Simulation summary

We ran r2SCAN on tetragonal BiCu2LaO2Se2 (space group P4mm, no. 99) and found that its cell volume per atom is 17.7 Å³ per atom.

When orthorhombic LuVO4 (lutetium orthovanadate) (space group Cmcm, no. 63) is calculated with PET-OMat-S (machine-learned potential), the cell volume per atom is 14.8 Å³ per atom. When LuVO4 (I41/amd) is measured, the volume is 12.80 Å³/atom (298 K, diffraction).

We ran PBEsol on rhombohedral Ge2SiSn (space group R3m, no. 160) (at 2 GPa) and found that its cell volume per atom is 24.0 Å³ per atom.

We ran r2SCAN on monoclinic cesium sodium hydride Cs2Na3H5 (space group C2/m, no. 12) and found that its cell volume per atom is 20.6 Å³ per atom.